Calculated properties

[PBE] K3BrI2 (space group P-3m1, No. 164), (10-10)-oriented surface, 12.9 Å thick layer: E_vac − E_CBM = 2.05 eV
[HSE06] wurtzite HgS, (11-20)-oriented surface, 4.2 Å thick layer: ionisation energy = 6.18 eV; vs experiment: HgS (phase not stated): ionisation energy 5.9 eV (photoelectric threshold)
[PBEsol] W2Ta2CN3 (space group Imm2, No. 44), (100)-oriented surface, 5.8 Å thick layer: WF = 4.58 eV
[PBE] GeTe, substitutional antimony on the germanium site (SbGe) in a sheet, 12.5% Sb substitution: separation of the outermost nuclei along the surface normal = 3.061 Å, average of the 3 shortest interatomic distances from the doping site = 2.963 Å, change in the in-plane area per atom = 1.090 %
[WC] Ga3P2As (space group P3m1, No. 156), (11-20)-oriented surface, 7.8 Å thick layer: ionisation energy = 5.24 eV
[PET-OMat-S (machine-learned potential)] Sc2Y2Si3 (space group P-6m2, No. 187): elastic stiffness c44 = 23.40 GPa
[PBE] Ta2NbGe3Si3 (space group C2): calculated energy band gap = 0.00 eV
[PET-MAD-S 1.6 (machine-learned potential)] Al2AsP (space group P-4m2, No. 115): max. Γ phonon freq. (computed cell) = 408.0 cm⁻¹, mixing energy relative to AlP and AlAs in the F-43m structure = 7.524 meV per atom
[MACE-MPA-0 (machine-learned potential)] Ni4Fe (space group C2/m, No. 12): bulk modulus K = 196 GPa
[PBEsol] Ga2InScO6 (space group P-3m1, No. 164), neutral antisite scandium on the gallium sublattice (ScGa), 30-site supercell, all Δμ = 0 relative to the elemental phases: ΔEf = -3.80 eV
[AM05] alpha-MoSi2 (space group I4/mmm): DOS within ~0.2 eV of EF = 0.086 states/eV per atom
[PBEsol] Ti2WMoSi4 (space group Pmm2), Pb substituting for Ti (next to 6 Si, 2 Ti and 4 W), 1 in 8: DOS within ~0.4 eV of EF = 0.512 states/eV per atom
[revPBE] Ca2ZnN2 (space group I4/mmm): calculated widest band gap in the vicinity of the Fermi level = 0.767 eV, calculated E_LUMO − E_HOMO = 0.767 eV; vs experiment: band gap 1.6 eV (crystalline Ca2ZnN2, powder)
[PBE] Ga2In3 (space group I4/mmm, No. 139), substitutional tin on the indium site (SnIn) (12-fold site), on 1 of 15 sublattice sites (remark: doubtful): DOS within ~0.4 eV of EF = 0.412 states/eV per atom
[PBEsol] CoMn (space group P-6m2, No. 187), (11-20)-oriented surface, 3.7 Å thick layer (remark: doubtful): nearest-neighbor distance averaged over all atoms = 2.220 Å, distance between the top and bottom atomic planes of the slab = 2.273 Å, minimum nearest-neighbour distance = 2.085 Å
[LDA] SnZrSe4 (space group P2/m, No. 10), sheet, 1 ML: DOS within ~0.2 eV of EF = 0.220 states/eV per atom
[PBEsol] ZnSnAsSb (space group R3m), neutral As vacancy, 28-atom cell: DOS within ~0.4 eV of EF = 0.142 states/eV per atom
[r²SCAN] W4Nb (space group I4/mmm, No. 139), neutral vacant tungsten site (VW) (next to 8 W), W-rich limit, 25-atom supercell: ΔEf = 4.45 eV
[PBE] Sb2BiBrI2 (space group P21) (remark: without LO-TO splitting): ω_max(Γ) = 149 cm⁻¹
[PET-OMat-S (machine-learned potential)] BiSb (space group P21/m, No. 11), (010)-oriented surface, 6.7 Å thick layer: surface formation energy = 0.52 J/m^2
[PET-OMat-S (machine-learned potential)] Ni9Pt2Mn (space group P2/m, No. 10), substitutional copper on the platinum site (CuPt), on 1 of 4 sublattice sites: energy of substitution = 0.40 eV
[PBE] half-Heusler TiPtGe (space group F-43m), (110) surface, 10.4 Å film (remark: doubtful: it includes the strain energy of another functional's geometry): surface formation energy = 1.98 J/m^2
[PBE] HfSnO4 (space group P21/c), (010) surface, 9.6 Å film: E_vac − E_CBM = 5.33 eV
[PBE+D3(BJ)] Ga3TeSe2, sheet (remark: doubtful: it includes the strain energy of another functional's geometry): mixing enthalpy ΔH_mix with respect to GaSe and GaTe in the same 2D structure = 5.157 meV per atom